We ran DFT-r2SCAN on La4NiAl in P21/m and found that its mean atomic volume is 29.0 Å³ per atom.
When Li3TaSeS3 in R3m is calculated with r2SCAN+rVV10, the mean atomic volume is 27.6 Å³ per atom.
We ran r2SCAN+U on Mn2IrO6 in Pnnm and found that its mean atomic volume is 10.2 Å³ per atom.
We ran DFT-r2SCAN on MnNiRh6 in P4/mmm and found that its mean atomic volume is 13.4 Å³ per atom.
We ran r2SCAN+rVV10 on CaCeAs2 in R-3m and found that its mean atomic volume is 26.3 Å³ per atom.
When RbInS2 in I4/mcm is calculated with r2SCAN+rVV10, the mean atomic volume is 26.8 Å³ per atom. Measurements on RbInS2 (C2/c) find a volume of 29.33 Å³/atom (diffraction).
When LaAg4 in I4/mmm is calculated with DFT-r2SCAN, the mean atomic volume is 21.9 Å³ per atom.
We ran r2SCAN+rVV10 on Rb2CuCl4 in P4/mmm and found that its mean atomic volume is 31.6 Å³ per atom. Measurements on Rb2CuCl4 (Cmce) find a volume of 28.70 Å³/atom (diffraction).
We ran r2SCAN+rVV10 on Ag4HgCl8 in P-1 and found that its mean atomic volume is 24.6 Å³ per atom.
We ran DFT-r2SCAN on Gd2Co7-type Pr2Ni7 and found that its mean atomic volume is 14.6 Å³ per atom.
When Y2Cu2Sn in Cmmm is calculated with DFT-r2SCAN, the mean atomic volume is 21.2 Å³ per atom.
When Fr2RbBr3 in P-3m1 is calculated with r2SCAN+rVV10, the mean atomic volume is 46.5 Å³ per atom.
When Zr2Nb4C3As3 in C2/c is calculated with DFT-r2SCAN, the mean atomic volume is 15.0 Å³ per atom.
When LiCu2F6 in P42/mnm is calculated with DFT-r2SCAN, the mean atomic volume is 10.5 Å³ per atom.
When C18H14N2O4 in P-1 is calculated with r2SCAN+rVV10, the mean atomic volume is 9.1 Å³ per atom. In experiments on C18H14N2O4 (P-1), the volume is 9.52 Å³/atom (100 K, diffraction).
When Ni5Zn2AlB2 in P4/mbm is calculated with DFT-r2SCAN, the mean atomic volume is 10.4 Å³ per atom.
We ran DFT-r2SCAN on Pr2InGe2 in P4/mbm and found that its mean atomic volume is 25.4 Å³ per atom. Measurements on Pr2InGe2 (P4/mbm) find a volume of 24.66 Å³/atom (diffraction).
We ran r2SCAN+U on CrRuO4 in I41md and found that its mean atomic volume is 10.3 Å³ per atom.
When La4SiTeS2 in P2/m is calculated with r2SCAN+rVV10, the mean atomic volume is 28.7 Å³ per atom.
We ran DFT-r2SCAN on HfTa3Cr8 in P3m1 and found that its mean atomic volume is 13.9 Å³ per atom.
We ran r2SCAN+rVV10 on NaBa2CeS4 in P2/m and found that its mean atomic volume is 28.4 Å³ per atom.
When Mg3AgAu in Pm-3m is calculated with DFT-r2SCAN, the mean atomic volume is 19.0 Å³ per atom.
When Ba2SrIr3O12 in Cm is calculated with DFT-r2SCAN, the mean atomic volume is 13.8 Å³ per atom.
We ran DFT-r2SCAN on wendwilsonite (Ca2Mg(AsO4)2·2H2O) and found that its mean atomic volume is 10.6 Å³ per atom.